| Formula | Symmetry | Case | Method | Remark | Result | experimental value |
|---|---|---|---|---|---|---|
| Al2Ru | Fm-3m | - | r2SCAN+rVV10 | - | elastic constant C44 44.35 GPa; Poisson's ratio (Hill average) 0.353; longitudinal speed of sound in a polycrystal 6.148 km/s; transverse speed of sound in a polycrystal 2.928 km/s; elastic Debye temperature 386.3 K | Al2Ru (orthorhombic TiSi2 type, Fddd): Debye temperature = 520 K (ceramic, from elastic constants, ultrasonic pulse echo) |
| CuPt-ordered Ga2PAs | R3m | - | GFN1-xTB (tight binding) | - | elastic constant C44 30.71 GPa; Poisson's ratio (Hill average) 0.270; Vickers hardness (empirical estimate) 5.181 GPa; longitudinal speed of sound in a polycrystal 4.973 km/s; transverse speed of sound in a polycrystal 2.793 km/s; elastic Debye temperature 324.6 K | - |
| InScAl6N8 | R-3m, No. 166 | - | SevenNet-0+D3(BJ) (machine-learned potential) | - | elastic constant C44 140.6 GPa; Poisson's ratio (Hill average) 0.243; longitudinal speed of sound in a polycrystal 9.044 km/s; transverse speed of sound in a polycrystal 5.267 km/s; elastic Debye temperature 833.4 K | - |
| Al2YN3 | P-3m1, No. 164 | - | PET-MAD-S 1.6 (machine-learned potential) | - | elastic constant C44 138.1 GPa; Poisson's ratio (Hill average) 0.231; longitudinal speed of sound in a polycrystal 8.861 km/s; transverse speed of sound in a polycrystal 5.239 km/s; elastic Debye temperature 793.6 K | - |
| Ti2MoC2Si | P-6m2, No. 187 | - | PET-OMat-S (machine-learned potential) | - | elastic constant C44 148.4 GPa; Poisson's ratio (Hill average) 0.248; longitudinal speed of sound in a polycrystal 8.127 km/s; transverse speed of sound in a polycrystal 4.704 km/s; elastic Debye temperature 679.5 K | - |
| Cu2NiPt | R-3m, No. 166 | - | EAM (force field) | - | elastic constant C44 44.70 GPa; Poisson's ratio (Hill average) 0.350; longitudinal speed of sound in a polycrystal 4.104 km/s; transverse speed of sound in a polycrystal 1.970 km/s; elastic Debye temperature 287.2 K | - |
| wurtzite ZnS | P6_3mc, No. 186 | - | PET-MAD-S 1.6 (machine-learned potential) | - | elastic constant C44 27.85 GPa; Poisson's ratio (Hill average) 0.309; longitudinal speed of sound in a polycrystal 5.385 km/s; transverse speed of sound in a polycrystal 2.833 km/s; elastic Debye temperature 349.7 K | C44 = 28.6 GPa, Poisson's ratio = 0.31 (single crystal); ZnS (F-43m): transverse speed of sound = 2.78 km/s (from the shear modulus and density); ZnS (phase not stated): Debye temperature = 315 K (calorimetric, limit T to 0 K); ZnS (sphalerite, F-43m): longitudinal speed of sound = 5.38 km/s (isotropic polycrystalline average) |
| Sn6Cu3AuCo2 | P312, No. 149 | - | MACE-MPA-0 (machine-learned potential) | - | elastic constant C44 35.62 GPa | - |
| ordered AlAs0.75P0.25 | P-43m, No. 215 | - | LDA | - | elastic constant C44 57.40 GPa; Poisson's ratio (Hill average) 0.261; Vickers hardness (empirical estimate) 6.698 GPa; longitudinal speed of sound in a polycrystal 6.277 km/s; transverse speed of sound in a polycrystal 3.572 km/s; elastic Debye temperature 423.7 K | - |
| Al5ScN6 | R32, No. 155 | - | MACE-MPA-0+D3(BJ) (machine-learned potential) | - | elastic constant C44 196.5 GPa; Poisson's ratio (Hill average) 0.283; longitudinal speed of sound in a polycrystal 9.958 km/s; transverse speed of sound in a polycrystal 5.474 km/s; elastic Debye temperature 837.1 K | - |
| purple plague (Al2Au) | Fm-3m, No. 225 | - | PBEsol | - | elastic constant C44 53.04 GPa; Poisson's ratio (Hill average) 0.339; longitudinal speed of sound in a polycrystal 4.715 km/s; transverse speed of sound in a polycrystal 2.329 km/s; elastic Debye temperature 297.1 K | Debye temperature = 297 K (CaF2 type, calorimetric, from 1.4-4.2 K heat capacity, low-temperature calorimetry) |
| AlGaSc2O6 | R3, No. 146 | - | SevenNet-0+D3(BJ) (machine-learned potential) | - | elastic constant C44 86.84 GPa; Poisson's ratio (Hill average) 0.307; longitudinal speed of sound in a polycrystal 8.469 km/s; transverse speed of sound in a polycrystal 4.467 km/s; elastic Debye temperature 680.1 K | - |
| GaMnY | P4/nmm, No. 129 | - | PET-OMat-S (machine-learned potential) | - | elastic constant C44 31.68 GPa; Poisson's ratio (Hill average) 0.294; longitudinal speed of sound in a polycrystal 4.166 km/s; transverse speed of sound in a polycrystal 2.250 km/s; elastic Debye temperature 276.5 K | - |
| ZrCrCN | R3m, No. 160 | - | PET-OMat-S (machine-learned potential) | not the ground state | elastic constant C44 136.4 GPa; Poisson's ratio (Hill average) 0.257; longitudinal speed of sound in a polycrystal 7.935 km/s; transverse speed of sound in a polycrystal 4.537 km/s; elastic Debye temperature 679.4 K | - |
| ordered Sn0.25Si0.75C | P-43m, No. 215 | - | LDA | - | elastic constant C44 196.7 GPa; Poisson's ratio (Hill average) 0.201; Vickers hardness (empirical estimate) 23.11 GPa; longitudinal speed of sound in a polycrystal 9.433 km/s; transverse speed of sound in a polycrystal 5.769 km/s; elastic Debye temperature 844.4 K | - |
| In2GaAl2N5 | R3m | - | PET-OMat-S (machine-learned potential) | - | elastic constant C44 71.45 GPa; Poisson's ratio (Hill average) 0.264; Vickers hardness (empirical estimate) 12.69 GPa; longitudinal speed of sound in a polycrystal 6.952 km/s; transverse speed of sound in a polycrystal 3.934 km/s; elastic Debye temperature 554.7 K | - |
| bcc Ta | - | - | vdW-DF-cx | - | elastic constant C44 68.79 GPa; Poisson's ratio (Hill average) 0.361; longitudinal speed of sound in a polycrystal 4.176 km/s; transverse speed of sound in a polycrystal 1.950 km/s; elastic Debye temperature 250.3 K | C44 = 82.5 GPa (at 25 °C, by ultrasonic pulse superposition, on a single crystal), Poisson's ratio = 0.342 (fiber), longitudinal speed of sound = 4.146 km/s (bcc, zero-pressure term of linear pressure relation), transverse speed of sound = 2036 m/s, or 2.036 km/s (293 K), Debye temperature = 240 K (compiled low-temperature limit) |
| Sb4Te2Se | R-3m, No. 166 | - | PET-MAD-S 1.6 (machine-learned potential) | doubtful: it relaxed to a cell whose proportions differ from the given one's by over 8% | elastic constant C44 13.84 GPa | - |
| SnC | P6_3/mmc, No. 194 | using the TiC cell parameters | PBEsol | - | elastic constant C44 128.2 GPa | - |
| W2TeO9 | P-3m1 | - | MACE-MPA-0 (machine-learned potential) | - | elastic constant C44 180.3 GPa; Poisson's ratio (Hill average) 0.243; longitudinal speed of sound in a polycrystal 7.334 km/s; transverse speed of sound in a polycrystal 4.273 km/s; elastic Debye temperature 582.7 K | - |
| LiAlCo4Se8 | F-43m | - | r2SCAN | - | elastic constant C44 51.60 GPa; Poisson's ratio (Hill average) 0.284; longitudinal speed of sound in a polycrystal 4.897 km/s; transverse speed of sound in a polycrystal 2.691 km/s; elastic Debye temperature 336.6 K | - |
| Zn5CdS5Te | P3m1, No. 156 | - | Stillinger-Weber (force field) | - | elastic constant C44 24.06 GPa; Poisson's ratio (Hill average) 0.353; longitudinal speed of sound in a polycrystal 5.561 km/s; transverse speed of sound in a polycrystal 2.651 km/s; elastic Debye temperature 316.7 K | - |
| SnSi2 | P3m1 | - | PET-OMat-S (machine-learned potential) | - | elastic constant C44 35.85 GPa | - |
| GaAl6As6Bi | R3m, No. 160 | - | MACE-MPA-0 (machine-learned potential) | - | elastic constant C44 25.42 GPa | - |